Simulation summary

Ge substituting for In in In2GaAlO6 in P-6m2 (1 in 8) was studied in GGA-PBEsol, where its cell length a equals 3.276 Å, its unit-cell parameter c equals 11.99 Å, its mean distance between the dopant and its 6 nearest neighbours equals 1.970 Å and its relative change in volume per atom equals -0.813 %.
O₂Ti in P3₁21 was studied in r²SCAN, where its cell length a equals 5.710 Å and its unit-cell parameter c equals 6.273 Å.
Co₃PtSi₄ in R3 was studied in GGA-PBEsol, where its cell length a equals 6.350 Å, its unit-cell parameter c equals 7.883 Å, its density equals 8.764 g/cm3, its average nearest-neighbor distance ⟨dNN⟩ equals 2.343 Å and its mean interatomic distance between platinum and its 13 nearest neighbouring atoms equals 2.611 Å.
face-centered cubic Au was studied in GGA-PBEsol, where its cell length a equals 4.081 Å. As measured, Au (Fm-3m) has a = 4.08 Å (fcc).
Co₂NiSi₆ in P3̄m1 was studied in GGA-PBEsol, where its cell length a equals 3.758 Å and its unit-cell parameter c equals 9.267 Å.
ordered W₀.₅Mo₀.₅O₃ in P4mm was studied in r²SCAN, where its cell length a equals 5.296 Å and its unit-cell parameter c equals 4.013 Å.
C₂HfSi in P3m1 was studied in GGA-PBE, where its cell length a equals 3.314 Å and its unit-cell parameter c equals 16.70 Å.
Within GGA-PBE, spinel LiS₄Ti₂ is found to have a cell length a of 10.16 Å, a density of 2.923 g/cm3, an average nearest-neighbor distance ⟨dNN⟩ of 2.377 Å and a mean interatomic distance between lithium and its 4 nearest neighbouring atoms of 2.344 Å.
Within r2SCAN+D3(BJ), MoS₂Te₂W in Cm is found to have a cell length a of 14.00 Å, a lattice constant b of 3.360 Å, a unit-cell parameter c of 5.776 Å, a density of 7.472 g/cm3, an average nearest-neighbor distance ⟨dNN⟩ of 2.502 Å and a cell angle beta (conventional cell) of 101.5 °.
Within GGA-PBEsol, a thin film exposing the (110) face of CdO (≈9-Å-thick layer) is found to have a cell length a of 3.587 Å, a lattice constant b of 5.073 Å, an average nearest-neighbor distance ⟨dNN⟩ of 2.145 Å and a geometric thickness (center to center of the outermost atoms) of 7.230 Å.
Within GGA-PBEsol, B substituting for C (site 3 of 5) in SnSi4C5 in Cm (1 in 15) is found to have a cell length a of 10.61 Å, a lattice constant b of 3.142 Å, a unit-cell parameter c of 7.853 Å, a mean distance between the dopant and its 2 nearest neighbours of 1.924 Å and a relative change in volume per atom of 1.043 %.
Within r²SCAN, Ag substituting for Cd (site 2 of 4) in Cd6SSe5 in R3 (4.17% Ag) is found to have a cell length a of 7.451 Å, a unit-cell parameter c of 21.07 Å, a mean distance between the dopant and its 4 nearest neighbours of 2.614 Å and a relative change in volume per atom of -0.375 %.
Within r²SCAN, Cl₂H₄MnO₂ in C2/m (remark: not the ground state) is found to have a cell length a of 7.341 Å, a lattice constant b of 8.654 Å and a unit-cell parameter c of 3.686 Å. In the lab, it shows a = 7.406, b = 8.803, c = 3.688 Å (298 K, X-ray powder diffraction, on the paper's own axes).
BGaSbTi₆ in P6̄ was studied in GGA-PBE, where its cell length a equals 7.003 Å and its unit-cell parameter c equals 3.412 Å.
Within GGA-PBE, Pb substituting for Cu (site 2 of 2) in Cu2GaAlSe4 in I-4 (1 in 8) is found to have a cell length a of 5.778 Å, a unit-cell parameter c of 11.33 Å, a mean distance between the dopant and its 4 nearest neighbours of 2.879 Å and a relative change in volume per atom of 5.625 %.
Within GGA-PBEsol, AlLuO₃ in R3c is found to have a cell length a of 5.188 Å, a unit-cell parameter c of 12.80 Å, a density of 8.344 g/cm3, an average nearest-neighbor distance ⟨dNN⟩ of 1.930 Å and a mean interatomic distance between aluminum and its 6 nearest neighbouring atoms of 1.900 Å. When AlLuO3 (Pnma) is measured, the density is 8.4 g/cm³ (298 K, Ce-activated).
Within GGA-PBEsol, Sc substituting for Ti in TiNiSi2 in P4/mmm (1 in 8) is found to have a cell length a of 3.774 Å, a unit-cell parameter c of 3.533 Å, a mean distance between the dopant and its 12 nearest neighbours of 2.652 Å and a relative change in volume per atom of 1.214 %.
AsB₄N₂P in R3m was studied in GGA-PBE, where its cell length a equals 2.971 Å, its unit-cell parameter c equals 29.47 Å, its density equals 3.918 g/cm3, its average nearest-neighbor distance ⟨dNN⟩ equals 1.710 Å and its minimum distance between any two atoms equals 1.560 Å.
Within PBE+D3(BJ), an As atom occupying a Se lattice site (next to 3 Ti) in S₂Se₂TiZr in P3m1 (12.5% As doping) is found to have a cell length a of 3.559 Å, a unit-cell parameter c of 11.44 Å, a mean distance between the dopant and its 3 nearest neighbours of 2.609 Å and a relative change in volume per atom of -1.468 %.
hexagonal TeZn in P6₃mc was studied in GGA-PBEsol, where its cell length a equals 4.278 Å, its unit-cell parameter c equals 7.045 Å, its density equals 5.740 g/cm3, its average nearest-neighbor distance ⟨dNN⟩ equals 2.626 Å and its minimum distance between any two atoms equals 2.626 Å. When it is measured, a = 4.27, c = 6.99 Å (diffraction). When TeZn (cubic, F-43m) is measured, the density is 5.51 g/cm³ (298 K).
Within GGA-PBE, a Zn atom occupying an Ag lattice site in AgNaSc₂Se₂Te₂ in P4/mmm (sublattice concentration 1/4) is found to have a cell length a of 5.733 Å, a unit-cell parameter c of 5.890 Å, a mean distance between the dopant and its 6 nearest neighbours of 2.804 Å and a relative change in volume per atom of -0.428 %.
Within GGA-PBE, GeSiW in I4mm is found to have a cell length a of 3.287 Å and a unit-cell parameter c of 8.082 Å.
An In atom occupying a Cd lattice site in CdSeTeZn in R3m (sublattice concentration 1/7) was studied in GGA-PBEsol, where its cell length a equals 4.324 Å, its unit-cell parameter c equals 21.12 Å, its mean distance between the dopant and its 4 nearest neighbours equals 2.762 Å and its relative change in volume per atom equals 1.415 %.
Within r2SCAN+D3(BJ), MoS₄Te₄W₃ in Pm is found to have a cell length a of 6.104 Å, a lattice constant b of 3.292 Å and a unit-cell parameter c of 13.41 Å.